Calculated properties

According to r2SCAN+rVV10, CuGaTeS (I212121) has a bulk modulus of 70 GPa.
According to r²SCAN, Pd$_3$As (I$\bar{4}$) has a bulk modulus of 164 GPa.
According to r2SCAN+D4, CuAlGeS$_4$ (I$\bar{4}$) has a bulk modulus of 53 GPa.
At the r2SCAN+rVV10 level, Sr2ZnAl (Amm2) shows a bulk modulus of 30 GPa.
At the r2SCAN+rVV10 level, Ag$_3$Pb$_2$Cl$_7$ (Cm) shows a bulk modulus of 43 GPa.
According to r²SCAN, PrMo$_2$Si$_2$C (P4/mmm) has a bulk modulus of 178 GPa.
According to r²SCAN, Zr$_3$Tc$_2$Zn (P$\bar{3}$m1) has a bulk modulus of 157 GPa.
At the r²SCAN level, La$_2$Rh$_4$Zn$_3$ (Cmce) shows a bulk modulus of 116 GPa.
According to r²SCAN, RbPd$_3$O$_6$ (C2/m) has a bulk modulus of 55 GPa.
According to r²SCAN, Er$_2$Ni$_3$B$_6$ (Cmmm) has a bulk modulus of 202 GPa.
At the r2SCAN+U level, LaMoO$_3$ (Pnma) shows a bulk modulus of 177 GPa.
At the r²SCAN level, In$_3$GeO$_6$ (R$\bar{3}$) shows a bulk modulus of 160 GPa.
According to r²SCAN, Sc$_3$S (Cmcm) has a bulk modulus of 75 GPa.
At the r²SCAN level, V3Ni7 (C2/m) shows a bulk modulus of 232 GPa.
According to r²SCAN, BiNiSe (P213) has a bulk modulus of 89 GPa.
At the r2SCAN+rVV10 level, Ca$_2$PBr (R$\bar{3}$m) shows a bulk modulus of 40 GPa.
At the r2SCAN+rVV10 level, SnSb$_2$Te$_3$ (P$\bar{3}$m1) shows a bulk modulus of 35 GPa.
According to r2SCAN+rVV10, CsNdCdTe$_3$ (Cmcm) has a bulk modulus of 21 GPa.
According to r²SCAN, TiVTc$_2$ (Fm$\bar{3}$m) has a bulk modulus of 243 GPa.
According to r²SCAN, CaGa$_5$O$_8$ (F$\bar{4}$3m) has a bulk modulus of 168 GPa.
According to r²SCAN, palladous sulfate (P4$_2$/m) has a bulk modulus of 34 GPa.
In the lab, Bi2Te3 (R-3m) shows a bulk modulus of 28.1 GPa (powder, equation-of-state fit below 3.2 GPa). According to r2SCAN+rVV10, rhombohedral Bi2Te3 (R-3m) has a bulk modulus of 29 GPa.
According to r²SCAN, La$_3$B$_2$N$_5$ (P2$_1$/c) has a bulk modulus of 131 GPa.
According to r²SCAN, Nd2MgTiO6 (P21/c) has a bulk modulus of 167 GPa.
At the r²SCAN level, LiHg$_3$ (P6$_3$/mmc) shows a bulk modulus of 32 GPa.
According to r²SCAN, KBaGdWO6 (F-43m) has a bulk modulus of 144 GPa.
According to r2SCAN+rVV10, PbSbO2Cl (Cmcm) has a bulk modulus of 62 GPa.
At the r²SCAN level, sodium cerate (C2/c) shows a bulk modulus of 69 GPa.
According to r²SCAN, CaAl$_2$SiN$_4$ (I$\bar{4}$2m) has a bulk modulus of 164 GPa.
According to r²SCAN, CaCu$_3$Ga$_2$ (Cmmm) has a bulk modulus of 95 GPa.
According to r²SCAN, alpha-tricalcium dinitride has a bulk modulus of 73 GPa.
Measurements on SrBrF (P4/nmm) find a bulk modulus of 52 GPa. At the r²SCAN level, PbFCl-type strontium bromide fluoride shows a bulk modulus of 42 GPa.